First-principles data

Within PET-OMat-S+D3(BJ) (machine-learned potential), Al₃PAsSb (Cm, no. 8) is found to have a formation enthalpy of -0.32 eV atom⁻¹. Within DFT-PBE, In2AsSb (P3m1) (+1% biaxial strain in the (0001) plane) (remark: without LO-TO splitting) is found to have a highest optical phonon frequency at Γ of 190 cm⁻¹. Within DFT (r2SCAN), AlB₂N₃ (Cmc2₁, no. 36) (P = 12 GPa) is found to have a volume per atom of 7.0 Å3/atom. Zr₅TiN₆ (C2/m, no. 12) was studied in DFT-PBE, where its average DOS within approximately ±0.4 eV of the Fermi level equals 0.364 states/eV per atom. Within DFT (r2SCAN), ScTaO₄ (P-4m2, no. 115) (same cell size and shape as AlTaO₄) is found to have a calculated electronic band gap of 3.07 eV. Ba₂RuTiO₆ (P4/mmm, no. 123) was studied in DFT-PBEsol (remark: doubtful), where its spin polarization ratio near the Fermi energy equals 8.71 % and its largest atomic spin magnetic moment equals 0.145 Bohr magnetons. Within PET-OMAD-S (machine-learned potential), In₄NAs₃ (R3m, no. 160) (biaxial ε_∥ = +1.2%, (10-10) plane) is found to have a volume per atom of 25.2 Å3/atom. ScInGa₂O₆ (P-3m1, no. 164) (biaxial ε_∥ = -1%, (0001) plane) was studied in PET-MAD-S 1.6 (machine-learned potential), where its ΔE vs. the undeformed cell equals 2.361 meV per atom and its average in-plane stress (tensile positive) equals -3.390 GPa. FeSi-type RuSi (biaxial ε_∥ = -1.5%, (001) plane) was studied in DFT-PBEsol (remark: doubtful: the gap is so narrow that the bands may be crossed or inverted), where its calculated electronic band gap equals 0.11 eV. As measured, unstrained RuSi (P213) has a band gap of 0.26 eV (electrical transport). Mg₂SSe (P-4m2, no. 115) was studied in r2SCAN+D3(BJ), where its calculated minimum direct band gap equals 3.528 eV. tetragonal LaOBiS₂ (under uniaxial strain of +1.5% in the [110] direction) was studied in r2SCAN+rVV10 (remark: without LO-TO splitting), where its highest optical phonon frequency at Γ equals 500 cm⁻¹. AlN (under uniaxial strain of -1.5% in the [11-20] direction) was studied in MEAM (force field), where its volume per atom equals 10.4 Å3/atom. Experimentally, unstrained AlN (P63mc) has a volume of 10.43 Å³/atom (diffraction). Within PBE+U, Ag2FeSi2O6 (Fdd2) is found to have a calculated gap between occupied and unoccupied bands at the sampled k-points (may overestimate the band gap, reported as 0 below 0.1 eV) of 1.28 eV. Within MACE-MPA-0 (machine-learned potential), GeSn3O8 (Pmmm) (remark: doubtful: it relaxed to a cell whose proportions differ from the given one's by over 8%) is found to have a formation enthalpy of -1.48 eV atom⁻¹. Within DFT-PBE, TaTiN₂ (Imm2, no. 44) (Imm2-type order, 75% pairs of dissimilar atoms) is found to have a mass density of 10.27 g/cm³ and a mean NN distance of 2.190 Å. Within PET-MAD-S 1.6+D3(BJ) (machine-learned potential), MgGeN₂ (P3m1, no. 156) is found to have a single-crystal elastic constant C44 of 66.13 GPa, an isotropic Poisson ratio (VRH) of 0.249, a polycrystalline longitudinal elastic wave velocity v_l of 7.584 km/s, a transverse wave speed c_T in a polycrystalline solid of 4.384 km/s and a θ_D^el of 636.3 K. Within DFT-PBE, cubic CsPbF₃ (Pm-3m, no. 221) (ε_biax = +1.5% in the (001) plane, all other strains zero) (remark: doubtful; without LO-TO splitting) is found to have a highest optical phonon frequency at Γ of 144 cm⁻¹. Within PBE+D3(BJ), GeBi₂I₂ (R-3m, no. 166) (biaxial ε_∥ = -2.4%, (0001) plane) is found to have a unit-cell parameter a of 4.199 Å, a lattice parameter c of 31.97 Å, a mass density of 7.597 g/cm³, a mean NN distance of 3.034 Å, a minimum first-shell coordination distance d_min of I of 3.242 Å and a longest I bond length in the first coordination shell of 3.242 Å. Within PET-MAD-S 1.6 (machine-learned potential), Rb4GaVF12 (P-3m1) is found to have a Hill shear modulus of 11.83 GPa, a polycrystalline Young's modulus (Hill) of 29.96 GPa, a single-crystal elastic constant C11 of 51.22 GPa, a single-crystal elastic constant C12 of 17.85 GPa, a single-crystal elastic constant C13 of 10.34 GPa and a single-crystal elastic constant C33 of 25.96 GPa. Cd₅Hg₅S₂Se₈ (Cm, no. 8) was studied in PET-MAD-S 1.6 (machine-learned potential), where its formation enthalpy equals -0.51 eV atom⁻¹. A sheet of In6TeSSe4 (+1.6% uniaxial strain in its plane, at right angles to a shortest lattice vector) was studied in PBE+rVV10L (remark: doubtful), where its ionization potential equals 5.80 eV. ScPb2TaO6 (Amm2) was studied in DFT-PBE, where its unit-cell parameter a equals 8.170 Å, its lattice constant b equals 5.847 Å, its lattice parameter c equals 5.951 Å, its mass density equals 8.601 g/cm³, its mean NN distance equals 2.053 Å and its minimum first-shell coordination distance d_min of Pb equals 2.419 Å. Within PBE+D3(BJ), ZrPtSe₄ (P2/m, no. 10) is found to have a minimum first-shell coordination distance d_min of Zr of 2.666 Å and a longest Zr bond length in the first coordination shell of 2.687 Å. PtZnSn₈ (C222, no. 21) was studied in DFT-PBE, where its average DOS within approximately ±0.2 eV of the Fermi level equals 0.481 states/eV per atom. GeSi3C3Sn (P3m1) was studied in PET-OMat-S (machine-learned potential), where its volume per atom equals 14.2 Å3/atom. Within DFT-PBEsol, Ge (P6₃/mmc, no. 194) is found to have a mass density of 6.549 g/cm³, a mean NN distance of 2.927 Å, a unit-cell parameter a of 2.927 Å, a lattice parameter c of 9.930 Å and an avg. NN distance at the Ge site (12 neighbors) of 2.965 Å. As measured, Ge (phase not stated) has a density of 5.33 g/cm³ (77 K). W₄S₇Te (P3m1, no. 156) (under uniaxial strain of +3% in the [11-20] direction) was studied in HSE06@PBE (remark: doubtful: the step to a band edge, which was taken from another method's bands, may not hold here), where its calculated electronic band gap equals 0.66 eV. Within DFT-PBE, BaZnAsF (P4/nmm, no. 129) (same cell size and shape as BaZnPF) is found to have a m_e* of 0.22 mₑ. Within PW91, InGaPAs (P3m1, no. 156) is found to have a volume per atom of 25.1 Å3/atom. Within DFT-PBE, Ag₂CO₃ (C2/m, no. 12) is found to have a formation enthalpy of -0.68 eV atom⁻¹. In experiments on Ag2CO3 (P21/m), the formation enthalpy is -506.14 kJ/mol (298 K). Within DFT-PBEsol, Cu₄OS (P-43m, no. 215) is found to have a unit-cell parameter a of 4.533 Å, a mass density of 5.387 g/cm³ and a mean NN distance of 1.876 Å. Mn₂CoNi (Pmmm, no. 47) (biaxial ε_∥ = -1.2%, (010) plane) was studied in DFT-PBE, where its largest atomic spin magnetic moment equals 2.419 Bohr magnetons, its ΔE vs. the undeformed cell equals 2.520 meV per atom and its average in-plane stress (tensile positive) equals -2.999 GPa.